DFT results

According to DFT (r2SCAN), potassium borohydride [P-4m2] has a total magnetic moment per atom of 0.00 μ_B/atom.
According to DFT (r2SCAN), Ti2B2C [P-6m2] has a total magnetic moment per atom of 0.00 μ_B/atom.
At the r2SCAN+rVV10 level, scheelite-type PbWO4 [I41/a] shows a cell volume per atom of 14.8 Å3/atom. As measured, it has a volume of 14.81 Å³/atom (290 K, diffraction).
According to DFT (r2SCAN), zirconium monoboride [Cmcm] (remark: the magnetic order is undecided) has a maximum local magnetic moment of 0.09 Bohr magnetons, a μ_0M_s of 0.10 T, an abs((N_↑ − N_↓)/(N_↑ + N_↓)) at EF of 33 % and an energy advantage of parallel spin alignment over the best alternative arrangement of 4 meV per magnetic atom.
At the r2SCAN+rVV10 with independent particles and HSE06's gap, where absorption reaches 1 per μm level, CuGa2Se3I [Cm] (remark: 0.34 eV above the gap) shows a threshold energy hν for an absorption coefficient of 1 per micron of 1.96 eV.
According to DD-RSH-CAM with spin-orbit coupling, α-silver gallium oxide has a theoretical energy band gap of 2.63 eV. In the lab, AgGaO2 (R-3m) shows a band gap of 2.5 eV (3-layer polytype, powder, diffuse reflectance).
At the DFT (r2SCAN) level, CaCuBi [P63/mmc] shows a total magnetic moment per atom of 0.00 μ_B/atom.
According to DFT (r2SCAN), CsCl-type IrGa [Pm-3m] has a cell volume per atom of 13.9 Å3/atom. Experimentally, IrGa (Pm-3m) has a volume of 13.55 Å³/atom (diffraction).
According to DFT (r2SCAN), CsLi2Re3O12 [R-3c] has a cell volume per atom of 18.2 Å3/atom.
At the DFT (r2SCAN) level, Sc3PbC [Pm-3m] shows a resistivity ρ at 300 K of 25.8 μΩ cm.
According to hybrid DFT (HSE06), K2NaSbSe4 [I-42m] has a theoretical smallest valence-to-conduction band separation at the same k-point of 2.27 eV.
At the DFT (r2SCAN) level, YCuSi [P-6m2] shows a ρph(300 K) along the best-conducting direction (r2SCAN) of 21.50 μΩ cm, a r2SCAN electrical resistivity anisotropy ratio (max/min) of 1.59, a r2SCAN electron-phonon resistivity at 77 K in the Ziman approximation of 3.46 μΩ cm, a r2SCAN phonon-limited TCR at 300 K of 0.373 % per K, a Drude momentum relaxation time at T = 300 K calculated with r²SCAN of 10.5 fs and a r2SCAN plasma frequency of 4.35 eV.
According to r2SCAN+rVV10, RbInTe2 [I4/mcm] has a cell volume per atom of 36.1 Å3/atom.
According to isotropic Eliashberg theory in PBEsol, Lu2Hf2TaAg3 [P4/mmm] has a superconducting transition temperature from isotropic Eliashberg theory of 1.8 K.
According to G0W0@r2SCAN, KMoAsO6 [P312] (gap: G0W0, wavelength: 589, thickness: 500) has a theoretical G₀W₀ quasiparticle gap to which the spectrum is aligned of 3.42 eV.
According to the Bethe-Salpeter equation (on r2SCAN's bands), Cs2AgScCl6 [Fm-3m] has an Eb^BSE (lowest singlet exciton) of 0.991 eV, an energy of the first bright exciton relative to the lowest singlet exciton of 40 meV, a total oscillator strength per unit volume of the lowest-energy bright exciton of 0.71 per nm³ and an E(S1) − E(T1) of 211.8 meV.